crystal & space group & case & experiment & theory & remark & result \\
\hline
In2AuCl3 & P-3m1 & at 1.5 GPa & - & r2SCAN+rVV10+SOC & - & mean atomic volume 25.9 Å³/atom \\
SrAl2Si2 & P-3m1 & -1% strain applied along the [0001] axis & - & CHGNet 0.3.0 (machine-learned potential) & - & mean atomic volume 23.0 Å³/atom \\
ordered Mg0.5Zn0.5Te & P3m1 & - & - & DFT (PBE) & doubtful & orientationally averaged electronic relative permittivity εr,∞ 7.113; polarization-averaged long-wavelength refractive index 2.667 \\
YAl4GaN6 & P3m1 & - & - & HSE06@PBE & - & calculated band gap 3.73 eV \\
In3BP4 & P-43m & at 0.5 GPa & - & PET-MAD-S 1.6 (machine-learned potential) & - & mean atomic volume 21.3 Å³/atom \\
ordered Sn0.625Si0.375 & R3m & - & - & DFT (PBEsol) & - & mean atomic volume 28.8 Å³/atom \\
SnSrHf2O6 & P4/mmm & - & - & MACE-MPA-0 (machine-learned potential) & - & min. optical phonon freq. at Γ (imag. as negative) -139.3 cm-1 \\
2H-tungsten diselenide & - & (0001) in-plane biaxial strain of +0.75% & WSe2 (monolayer, P63/mmc): hole mass 0.45 m_e (monolayer, temperature dependence of Shubnikov-de Haas oscillation amplitude) & rev-vdW-DF2 & - & directionally averaged hole effective mass (harmonic mean) 0.857 m_e; strain energy 1.521 meV per atom; average in-plane stress (σxx + σyy)/2 (tensile > 0) 1.633 GPa \\
CuBiSCl2 & Cmcm & +1% uniaxial strain along [100] & - & PBE+D3(BJ) & - & strain energy 0.206 meV per atom; uniaxial stress (+ tensile, − compressive) 0.382 GPa \\
ordered KTa0.5Nb0.5O3 & R3m & - & - & DFT-LDA & - & mean atomic volume 12.4 Å³/atom \\
GeBi2Te4 & - & atomically thin sheet & - & HSE06@PBE & - & calculated band gap 0.73 eV \\
GaAl4P5 & Imm2 & +1% uniaxial strain along [010] & - & DFT-LDA & - & directionally averaged hole effective mass (harmonic mean) 0.306 m_e \\
Ru & Fm-3m & - & Ru (P63/mmc): volume 13.55 Å³/atom (diffraction) & DFT (PBEsol) & - & mean atomic volume 13.3 Å³/atom \\
molybdenum tetraboride (MoB4) & Immm & - & - & MACE-MPA-0 (machine-learned potential) & - & Debye characteristic temperature from elastic data 1005 K \\
wurtzite copper(I) chloride & - & (0001) in-plane biaxial strain of -1% & - & GFN1-xTB (tight binding) & - & min. optical phonon freq. at Γ (imag. as negative) 50.99 cm-1 \\
W2Ni & I4/mmm & - & - & DFT (PBEsol) & - & bulk modulus K 280 GPa \\
tin carbide (SnC) & P63mc & -2.4% strain applied along the [1-100] axis & - & HSE06@PBE & - & calculated band gap 1.63 eV \\
HfZr2N3 & P-3m1 & - & - & DFT (PBE) & - & heat of formation -1.72 eV atom⁻¹ \\
ordered Sn0.1Si0.4Ge0.5 & Imm2 & (001) in-plane biaxial strain of -2% & - & r2SCAN meta-GGA & - & strain energy 9.068 meV per atom; average in-plane stress (σxx + σyy)/2 (tensile > 0) -3.182 GPa \\
Au2AlSn & P-6m2 & - & - & DFT (PBEsol) & - & a-axis length 4.087 Å; c-axis lattice parameter 5.630 Å; crystal density 11.00 g cm⁻³; ⟨dNN⟩ 2.721 Å \\
Ti2NbTa2C5 & R3m & -1.5% biaxial strain in the (0001) plane & - & DFT (PBE) & - & a-axis length 3.087 Å; c-axis lattice parameter 38.63 Å; crystal density 9.542 g cm⁻³; ⟨dNN⟩ 2.192 Å; minimum first-shell distance around C 2.167 Å; distance from carbon to the furthest atom in its first coordination sphere 2.223 Å \\
molybdenum ditelluride (MoTe2) & - & atomically thin sheet, uniaxial strain of +1% in the sheet plane, transverse to the shortest primitive vector & - & DFT (PBE) & - & work function φ 4.47 eV \\
ScTi6Nb & P-6m2 & - & - & PET-OMAD-S (machine-learned potential) & - & mean atomic volume 17.5 Å³/atom \\
ordered Cs0.5K0.5Cl & R-3m & - & - & SevenNet-0+D3(BJ) (machine-learned potential) & - & mean atomic volume 36.3 Å³/atom \\